tetragonal Mn4FeAu in P4/mmm, no. 123 | DFT-r2SCAN | volume 14.5 Å³ per atom
LiN3 in R-3m | HSE06 under pressure (with r2SCAN's cells and pressures) | least direct HSE06 gap's slope with the logarithm of the volume 1.95 eV
MnFeSbO6 in P42nm | r2SCAN+rVV10 | largest atomic moment 3.88 μB | magnetisation 0.00 T | lead of parallel spins over the best other order -21 meV per magnetic atom
cadmium telluride | HSEsol | energy of formation -0.54 eV per atom [measured: formation enthalpy -92 kJ/mol (298 K)]
SrB2O4 in C2/c | DFT-HSE06 | computed band gap 6.95 eV
orthorhombic V4Co2Ni3Si3 in Amm2, no. 38 | DFT-r2SCAN | density 6.89 g/cm³ | energy above competing phases 31 meV/atom | cohesive energy 5.15 eV/atom | states at Fermi level 0.46 per eV per atom
tetragonal MnOF in P4_12_12, no. 92, element: Mn | PBEsol+U+V (U and V by linear response) | band gap by PBEsol+U+V 0.46 eV
CaAg in Pm-3m | DFT-r2SCAN | density 4.91 g/cm³ | energy above competing phases 30 meV/atom | cohesive energy 2.75 eV/atom | states at Fermi level 0.78 per eV per atom
trigonal Mn3FeSb4 in P-3m1, no. 164, transition: Curie | PBE disordered spins, mean field | mean-field Curie temperature from disordered spins 446 K
orthorhombic KAgS in Fddd, no. 70 | r2SCAN+rVV10 | net moment 0.00 μB per atom
tetragonal SrCaS2 in P4/nmm, no. 129 | r2SCAN+rVV10 | net moment 0.00 μB per atom
rhombohedral Li5CN3 in R32, no. 155 | DFT-r2SCAN | volume 8.6 Å³ per atom
rhombohedral Sr2CrRuO6 in R-3, no. 148 | DFT-r2SCAN | net moment 0.60 μB per atom
monoclinic LaCBr in C2/m, no. 12 | r2SCAN+rVV10 | bulk modulus 29 GPa
trigonal CsMn4As3 in P-3m1, no. 164 | r2SCAN+rVV10 | net moment 0.00 μB per atom
orthorhombic Sb2O2(SO4) in P2_12_12, no. 18 | DFT-PBE | density 3.93 g/cm³ | energy above competing phases -2 meV/atom | cohesive energy 4.33 eV/atom [measured: Sb2O2(SO4) (phase not stated): density 4.89 g/cm³ (298 K)]
monoclinic K2GeO2S in C2/m, no. 12 | DFT-r2SCAN | computed band gap 3.52 eV
CuHgSCl in P2/m | r2SCAN+rVV10 | volume 21.4 Å³ per atom [measured: CuHgSCl (Pbam): volume 22.36 Å³/atom (diffraction)]
triclinic NbReO6 in P1, no. 1 | r2SCAN+U | volume 13.8 Å³ per atom
orthorhombic K2CrS2 in Immm, no. 71 | DFT-PBE | largest atomic moment 3.23 μB | magnetisation 0.00 T | lead of parallel spins over the best other order -10.5 meV per magnetic atom
tetragonal magnesium fluoride(110) | DFT-r2SCAN | surface energy 0.78 J/m²
tetragonal Pt2Sb in I4/mmm, no. 139 | DFT-r2SCAN | density 14.62 g/cm³ | cohesive energy 4.95 eV/atom | states at Fermi level 0.29 per eV per atom
MnSiO4 in C2/m | r2SCAN+U | density 3.94 g/cm³ | energy above competing phases 129 meV/atom
cubic MgNiRhIn in F-43m, no. 216 | DFT-r2SCAN | energy of formation -0.38 eV per atom
triclinic MgSnO2(OH)2 in P1, no. 1 | DFT-HSE06 | computed least direct gap 4.91 eV
trigonal MnInSn2Te2 in P-3m1, no. 164 | r2SCAN linear response | Curie-Weiss temperature by linear response -1194 K
triclinic AgSe2Cl6 in P-1, no. 2 | r2SCAN+rVV10 | density 3.26 g/cm³ | energy above competing phases 70 meV/atom | cohesive energy 2.27 eV/atom
Ba2TaMoO6 in P-6m2 | DFT-HSE06 | computed band gap 2.06 eV
orthorhombic arsenic trioxide in Fdd2, no. 43 | r2SCAN+rVV10 | density 4.11 g/cm³ | energy above competing phases 35 meV/atom | cohesive energy 4.20 eV/atom [measured: As2O3 (arsenolite, Fd-3m): density 3.89 g/cm³ (molecular As4O6 form); As2O3 (phase not stated): cohesive energy 4.16 eV per atom (heats of formation)]
cubic strontium disilicide in P4_332, no. 212 | DFT-r2SCAN | density 3.41 g/cm³ | energy above competing phases -31 meV/atom | cohesive energy 4.13 eV/atom | states at Fermi level 0.11 per eV per atom [measured: density 3.35 g/cm³ (cubic)]
elpasolite Cs2KAlF6 | DFT-HSE06 | computed band gap 8.99 eV
trigonal NaCdMoF6 in P-31c, no. 163 | r2SCAN+U | volume 13.9 Å³ per atom